Simulation summary

compound, space group, system, experimental value, functional, remark, electron affinity (EA) [eV]
TiO2, -, "(001) slab, t ≈ 14 Å, outermost O atoms replaced with S", -, DFT (LDA), -, 5.5
rock-salt NaCl, Fm-3m, "(001) surface, 8.4 Å film", NaCl (Fm-3m): electron affinity = 0.8 eV (published photoelectric threshold minus luminescence-excitation gap), DFT-PBEsol, -, 1.7
In3NAs2(11-20) slab, P3m1, 6.0 Å thick film, -, DFT-PBE, -, 4.5
ordered InTe0.5Se0.5, Cm, "atomically thin sheet, 2L", -, HSE06@PBE, doubtful, 4.2